WC run on L12 PdNi₃ (space group Pm-3m) finished: total magnetic moment per atom = 0.59 Bohr magnetons per atom [experimental value: Ni0.75Pd0.25 (alloy, Fm-3m): saturation moment per atom 0.59 μB]
DFT-r2SCAN run on spinel zinc thiochromite, -1.5% uniaxial strain along [001] finished: total magnetic moment per atom = 0.86 Bohr magnetons per atom [experimental value: unstrained ZnCr2S4 (Fd-3m): saturation moment per atom 0.8571 μB (single crystal, in a saturating field, 1.5 K, pulsed-field magnetisation)]
LAK run on Bi₂TiFeO₆ (bismuth titanium iron oxide) (space group Amm2), -4.5% biaxial strain in the (001) plane finished: total magnetic moment per atom = 0.40 Bohr magnetons per atom
PBE+U run on Cu₃V₂O₈ (copper(II) orthovanadate) (space group P-1) finished: total magnetic moment per atom = 0.00 Bohr magnetons per atom
DFT-PBEsol run on LiFeBiNbO₆ (space group Pm) finished: total magnetic moment per atom = 0.50 Bohr magnetons per atom
DFT-PBEsol run on MgMn2Se3 (space group Cmcm), -1.5% biaxial strain in the (001) plane finished: total magnetic moment per atom = 0.00 Bohr magnetons per atom
DFT-PBE run on VWSe₂Te₂ (space group P3m1), on the lattice of NbWSe2Te2 finished: total magnetic moment per atom = 0.15 Bohr magnetons per atom
DFT (LDA) run on Ni-Pd compound NiPd (space group R-3m) finished: total magnetic moment per atom = 0.51 Bohr magnetons per atom
revPBE run on TiCl₂ (titanium dichloride) (space group Fm-3m) finished: total magnetic moment per atom = 0.67 Bohr magnetons per atom
DFT-PBE run on Fe-Co-Pt-Ni compound Fe₂Co₂PtNi (space group P4mm), -2.4% biaxial strain in the (001) plane finished: total magnetic moment per atom = 1.66 Bohr magnetons per atom
DFT-PBEsol run on Co-Pd compound CoPd (space group P-6m2), -2.4% uniaxial strain along [11-20] finished: total magnetic moment per atom = 1.10 Bohr magnetons per atom [experimental value: unstrained CoPd (Fm-3m): saturation moment per atom 1.16 μB (extrapolated to 0 K and infinite field, magnetic induction)]
DFT-r2SCAN run on Hf₂TiVO₈ (hafnium titanium vanadium oxide) (space group C2/m), -2.4% biaxial strain in the (001) plane finished: total magnetic moment per atom = 0.08 Bohr magnetons per atom
DFT (LDA) run on NdBi₂O₄Br (space group P4/mmm) finished: total magnetic moment per atom = 0.38 Bohr magnetons per atom
DFT-r2SCAN run on L21 MnRu₂Si, -1.5% biaxial strain in the (001) plane finished: total magnetic moment per atom = 0.77 Bohr magnetons per atom
PBE+rVV10L+U run on AgCrS₂ (silver chromium disulfide) (space group R3m) finished: total magnetic moment per atom = 0.75 Bohr magnetons per atom
PW91 run on InCrCN (space group P4/mmm) finished: total magnetic moment per atom = 0.62 Bohr magnetons per atom
LDA (VWN) run on Gd2MnCoPb2 (space group P-4m2) finished: total magnetic moment per atom = 2.99 Bohr magnetons per atom
DFT (LDA) run on Sr₂RuTiO₆ (strontium ruthenium titanium oxide) (space group P4/mmm), +1.6% biaxial strain in the (001) plane (remark: doubtful) finished: total magnetic moment per atom = 0.00 Bohr magnetons per atom
PBE+U run on CuAlSb₄O₁₂ (space group P2/m) finished: total magnetic moment per atom = 0.01 Bohr magnetons per atom
DFT-PBEsol run on Mn2STe (space group P3m1) finished: total magnetic moment per atom = 0.00 Bohr magnetons per atom
PBE+U run on Ag₅CrSi₂O₈ (space group C2) finished: total magnetic moment per atom = 0.19 Bohr magnetons per atom
PBE+U run on Co₂MnFe₃O₈ (cobalt manganese iron oxide) (space group R-3m) finished: total magnetic moment per atom = 0.93 Bohr magnetons per atom
revPBE run on Mn₂NiS₂Se (space group P3m1) (remark: doubtful) finished: total magnetic moment per atom = 1.28 Bohr magnetons per atom
DFT-PBEsol run on C1b NiMnSb, +1.2% uniaxial strain along [001] finished: total magnetic moment per atom = 1.33 Bohr magnetons per atom [experimental value: unstrained NiMnSb (C1b, F-43m): saturation moment per atom 1.34 μB]